At the PET-MAD-S 1.6 (machine-learned potential) level, Ti2VHfSi8 (Cm) shows a shear modulus (Hill average) of 99.00 GPa, a Young's modulus (Hill average) of 238.5 GPa, a highest zone-centre vibration of the computed cell of 474.0 cm⁻¹ and an energy of mixing from HfTiSi4 and VTiSi4 in the C2/m structure of 7.548 meV/atom. At the GGA-PBEsol level, the (100) face of calcium manganese oxide (CaMnO3) (Pnma) (7.9 Å thin film) (remark: not the ground state) shows a calculated band gap of 0.2 eV. Experimentally, bulk CaMnO3 (Pnma) has an optical gap of 1.55 eV (at room temperature, from the onset of optical conductivity).